First-principles data

Rb2NpCl8 (P-1) / r²SCAN+rVV10 / volume 31.2 Å³ per atom
La6Bi3Te2Se (C2/m) / r²SCAN+rVV10 / states at the Fermi level per eV per atom of its element (La 5d) 0.64 / states at the Fermi level per eV per atom of its element (La 4f) 0.13 / states at the Fermi level per eV per atom of its element (Bi 6s) 0.002 / states at the Fermi level per eV per atom of its element (Bi 6p) 0.098 / states at the Fermi level per eV per atom of its element (Te 5s) 0.005 / states at the Fermi level per eV per atom of its element (Te 5p) 0.057
sodium neptunium plutonium sulfide Na₂NpPuS₄ (P2/m) / r²SCAN / sizes of spin moments (with spin-orbit coupling, Np) 3.47 μB / sizes of spin moments (with spin-orbit coupling, Pu) 4.62 μB / net spin moment (with spin-orbit coupling) 8.72 μB per formula unit
CaFe₄(PO₄)₄ (P1) / r²SCAN+U / electron density of states mass 15 m_e / effective density of conduction states at 300 K 1.4e+21 per cm³ / distance to the next conduction band of its spin 0.03 eV / distance to the conduction bottom of the other spin 0.05 eV / hole density of states mass 17 m_e / effective density of valence states at 300 K 1.7e+21 per cm³
Cu₂Al₂TeS₃ (C2) / r²SCAN / band centre from the valence band top (filled shells, Te 5p) -2.90 eV / electrons per atom (filled shells, S 3p) 4.8 / band centre from the valence band top (filled shells, S 3p) -4.34 eV
yttrium ruthenium silicide Y₂RuSi (P2₁/m) / r²SCAN / field gradient Vzz (Ru) -10.2 ×10²¹ V/m² / field gradient's asymmetry (Ru) 0.65 / quadrupole coupling size (Ru) 113 MHz / highest NQR line (Ru) 31.7 MHz / field gradient Vzz (Si) 0.71 ×10²¹ V/m² / field gradient's asymmetry (Si) 0.88
V2CrSi (Ama2) / r²SCAN / elastic constant (C44) 162 GPa / elastic constant (C55) 122 GPa / elastic constant (C66) 125 GPa
Na₂Cu(SO₄)₂·6H₂O (P2₁/c) / r²SCAN+U / volume 9.6 Å³ per atom; vs measured: volume = 10.97 Å³/atom (291 K, diffraction)
Sc-Pt-Sn compound ScPt₂Sn (Fm3̄m) / r²SCAN / interband ε2 (0.5 eV) 73 / interband ε2 (0.75 eV) 51 / interband ε2 (1 eV) 34 / interband ε2 (1.25 eV) 26 / interband ε2 (1.5 eV) 16 / interband ε2 (2 eV) 5.9
VZn5 (Cmmm) / r²SCAN / log moment slope with log volume 2.06 / hydrostatic bulk modulus 99.9 GPa
Y4GaSbTe2 (P2/m) / r²SCAN+rVV10 / shear modulus 35.7 GPa / Young's modulus 89.8 GPa / Poisson ratio 0.26 / density 5.83 g/cm³ / hydrostatic bulk modulus 61.9 GPa / universal anisotropy index 1.4
calcium cobalt carbide CaCoC (P2₁/c) / r²SCAN / colour CIELAB (L*) 72 / colour CIELAB (a*) -1 / colour CIELAB (b*) 0.00 / colour CIELAB (C*) 1
Ta-V-Ru compound TaV₆Ru₅ (Immm) / r²SCAN / electrons per atom (filled shells, Ta 5d) 4.3 / band centre from the Fermi level (filled shells, Ta 5d) -2.55 eV / electrons per atom (filled shells, V 3d) 3.8 / band centre from the Fermi level (filled shells, V 3d) -2.60 eV / electrons per atom (filled shells, Ru 4d) 7.3 / band centre from the Fermi level (filled shells, Ru 4d) -3.54 eV
K-Zn-Tl compound K₈ZnTl₁₀ (P4/nnc) / r²SCAN / distance to the next valence band 0.00 eV
Ca-Cu-Ag compound Ca₅CuAg₄ (P4/mmm) / r²SCAN / unscreened plasma energy of free electrons 6.25 eV / lowest plasmon 10.26 eV / plasmonic quality −ε1/ε2 at 633 nm 1.1 / sunlight absorbed by an opaque piece 29 % / daylight through a 10 nm film 51 % / width of hyperbolic range 0.00 eV
cubic Dy₂O₃ / r²SCAN / field gradient Vzz (O) 1.41 ×10²¹ V/m² / field gradient's asymmetry (O) 0.57 / quadrupole coupling size (O) 0.875 MHz / highest NQR line (O) 0.248 MHz